{"formula": "ScHfCo2", "sg": "#123", "case": "P4/mmm order with 67% unlike pairs", "xc": "DFT-PBE", "remark": "doubtful", "total magnetic moment per atom [μB/atom]": 0.30}
{"formula": "ordered PtSe1.5Te0.5", "sg": "#156", "case": "-2.4% biaxial strain in the (0001) plane", "xc": "rev-vdW-DF2", "density of states within about 0.2 eV of the Fermi energy [states/eV per atom]": 0.546, "E_strain [meV per atom]": 9.907, "average in-plane stress (tensile positive) [GPa]": -3.119}
{"formula": "NaLaHfSnO6", "sg": "#82", "case": "-1.6% uniaxial strain along [110]", "xc": "DFT-r2SCAN", "mean transverse strain ε_trans [%]": 0.351}
{"formula": "Ti4ZnSnN2", "sg": "P-6m2", "case": "+1% biaxial strain in the (0001) plane", "xc": "optB86b-vdW", "volume [Å³ per atom]": 13.8}
{"formula": "B2 RuAl", "sg": "Pm-3m", "case": "+2.4% biaxial strain in the (001) plane", "xc": "DFT-PBE", "remark": "without LO-TO splitting", "highest optical phonon frequency at Γ [cm-1]": 296}
{"formula": "Al4N3Cl3", "case": "sheet", "xc": "HSE06@PBE", "remark": "doubtful", "E_vac − E_VBM [eV]": 7.16}
{"formula": "SnTiO4", "sg": "F-43m", "xc": "GW (G₀W₀@PBE)", "calculated VBM–CBM gap [eV]": 6.16}
{"formula": "LiC", "sg": "#71", "xc": "AM05", "calculated VBM–CBM gap [eV]": 2.99}
{"formula": "delta2-molybdenum mononitride", "xc": "DFT-r2SCAN", "volume [Å³ per atom]": 10.1, "experiment": "MoN (P63mc): volume 10.01 Å³/atom (diffraction)"}
{"formula": "AgNi2Sn", "sg": "Pmm2", "xc": "DFT-PBEsol", "volume [Å³ per atom]": 14.3}
{"formula": "AgAl", "sg": "#166", "case": "-3% uniaxial strain along [1-100]", "xc": "TPSS", "density of states within about 0.2 eV of the Fermi energy [states/eV per atom]": 0.322}
{"formula": "TaCu", "sg": "#221", "xc": "vdW-DF2", "volume [Å³ per atom]": 16.0}
{"formula": "FePO4", "sg": "Cmcm", "case": "+2% biaxial strain in the (001) plane, other dimensions held", "xc": "DFT-PBEsol", "total magnetic moment per atom [μB/atom]": 0.80}
{"formula": "Y2InGaO6", "sg": "P-6m2", "case": "+2% uniaxial strain along [1-100]", "xc": "DFT-PBEsol", "electron effective mass [m_e]": 0.37}
{"formula": "Sn3Se2", "sg": "#11", "xc": "DFT-PBE", "volume [Å³ per atom]": 29.4}
{"formula": "Ba2SrTi3O9", "sg": "Pmm2", "xc": "DFT-HSE06", "calculated VBM–CBM gap [eV]": 3.23}
{"formula": "MgHg5Se3Te3", "sg": "#156", "xc": "DFT-PBEsol", "remark": "doubtful", "volume [Å³ per atom]": 31.3}
{"formula": "yttrium hafnate pyrochlore", "xc": "DFT-PBEsol", "remark": "without LO-TO splitting", "highest optical phonon frequency at Γ [cm-1]": 797}
{"formula": "ZrTiO4", "sg": "I-4m2", "case": "+2% biaxial strain in the (001) plane, other dimensions held", "xc": "DFT-HSE06", "calculated direct gap E_g,dir [eV]": 3.994, "experiment": "unstrained ZrTiO4 (alloy, Pbcn): band gap 3.65 eV (diffuse reflectance at room temperature)"}
{"formula": "YScNi2Ga10", "sg": "#47", "xc": "DFT (LDA)", "unit-cell parameter a [Å]": 4.107, "cell length b [Å]": 6.543, "lattice parameter c [Å]": 8.217, "mass density [g cm⁻³]": 7.134, "average nearest-neighbor distance ⟨d_NN⟩ [Å]": 2.528}
{"formula": "SnGeS2Se2", "case": "sheet", "xc": "DFT-PBEsol", "directionally averaged hole effective mass (harmonic mean) [m_e]": 0.534}
{"formula": "Al4As3Sb", "sg": "P3m1", "xc": "AM05", "formation energy [eV atom⁻¹]": -0.29}
{"formula": "Ru2Si", "sg": "#189", "xc": "DFT-PBEsol", "volume [Å³ per atom]": 13.2}
{"formula": "YScInN3", "sg": "#107", "case": "+3% biaxial strain in the (110) plane", "xc": "DFT-PBE", "(110) out-of-plane strain [%]": -2.073}
{"formula": "MgTe3", "sg": "#113", "xc": "DFT-PBEsol", "remark": "doubtful", "average high-frequency dielectric constant": 21.06, "long-wavelength refractive index n_∞ averaged over polarisation directions": 4.589}
{"formula": "PtCu5Al2", "sg": "#166", "xc": "TPSS", "remark": "doubtful: it includes the strain energy of another functional's geometry", "formation energy [eV atom⁻¹]": -0.27}
{"formula": "pyrite-type iron ditelluride", "sg": "#205", "xc": "DFT (LDA)", "density of states within about 0.4 eV of the Fermi energy [states/eV per atom]": 0.368, "relative total energy (Pnnm phase taken as zero) [meV per atom]": 50.89}
{"formula": "La3AlO6", "sg": "#6", "xc": "DFT-PBEsol", "remark": "doubtful: it relaxed to a cell whose proportions differ from the given one's by over 8%", "calculated VBM–CBM gap [eV]": 3.04}
{"formula": "Mg2TiSnO6", "sg": "R3", "xc": "DFT-PBE", "electron effective mass [m_e]": 0.79}
{"formula": "B1 lithium chloride", "xc": "DFT-PBE", "Hill shear modulus [GPa]": 21.97, "VRH Young's modulus [GPa]": 53.51, "C11 [GPa]": 54.84, "C12 [GPa]": 19.94, "C44 [GPa]": 25.64, "experiment": "shear modulus 19.23 GPa (rock salt, 295 K, Hill average of single-crystal constants, ultrasonic pulse), Young's modulus 47.97 GPa (NaCl structure, polycrystal, 298 K, Voigt-Reuss-Hill average of single-crystal constants, from single-crystal elastic constants), C11 49.4 GPa (300 K), C12 22.6 GPa (rock salt, single crystal), C44 24.6 GPa (NaCl structure, single crystal, 298 K, adiabatic, ultrasonic)"}
{"formula": "ordered SrZr0.5Ti0.5O3", "sg": "#25", "xc": "DFT-r2SCAN", "calculated VBM–CBM gap [eV]": 2.86}
{"formula": "CuCd2ZnO4", "sg": "P3m1", "xc": "PBE+D3(BJ)", "calculated VBM–CBM gap [eV]": 0.00}